First-principles data

In4Al3NAs6 in R3m
functional: r²SCAN
V/N: 24 Å³ per atom

V10Ru intermetallic in C2/m, under biaxial strain of -2% in the (001) plane
functional: r²SCAN
V/N: 13 Å³ per atom

tantala in C2/m, uniaxially strained by +2.4% along [001]
functional: GGA-PBEsol
V/N: 18 Å³ per atom
experiment: unstrained Ta2O5 (Pmmm): volume 12.73 Å³/atom (diffraction)

Cd3Mg3SSe5 in P3m1
functional: M06-SX
V/N: 27 Å³ per atom

H3ILiN in P2_1
functional: HSE06+D3
V/N: 16 Å³ per atom

Sc2AuGa3 in P3m1
functional: r²SCAN
V/N: 18 Å³ per atom

Pd4CuIn intermetallic in C2/m
functional: GGA-PBEsol
V/N: 15 Å³ per atom

YbPt intermetallic in Pm-3m, under biaxial strain of +2.4% in the (111) plane
functional: GGA-PBEsol
V/N: 19 Å³ per atom
experiment: unstrained YbPt (Pnma): volume 20.63 Å³/atom (diffraction)

Ag3PSe4 in P-43m
functional: SG4
V/N: 24 Å³ per atom

Li4SnSiS6 in P1, +4.5% uniaxial strain along [100]
functional: PET-OMAD-S (machine-learned potential)
V/N: 21 Å³ per atom

Pt2Ni3CoAl6 in Amm2
functional: GGA-PBEsol
V/N: 13 Å³ per atom

CsLiIn4Bi2 in P3m1
functional: MACE-MPA-0 (machine-learned potential)
V/N: 35 Å³ per atom

H2SSe3V2 in R3m
functional: PET-OMAD-S+D3(BJ) (machine-learned potential)
remark: doubtful: it relaxed to a cell whose proportions differ from the given one's by over 8%
V/N: 13 Å³ per atom

CoIn2 in Fddd, at 10 GPa
functional: r²SCAN+rVV10
V/N: 16 Å³ per atom
experiment: CoIn2 (Fddd) at ambient pressure: volume 18.46 Å³/atom (diffraction)

chromium vanadate in C2/m
functional: GGA-PBEsol
V/N: 11 Å³ per atom
experiment: CrVO4 (Cmcm): volume 11.38 Å³/atom (diffraction)

ditungsten boride in I4/mcm, uniaxially strained by -0.75% along [001]
functional: r²SCAN
V/N: 12 Å³ per atom
experiment: unstrained W2B (I4/mcm): volume 12.26 Å³/atom (diffraction)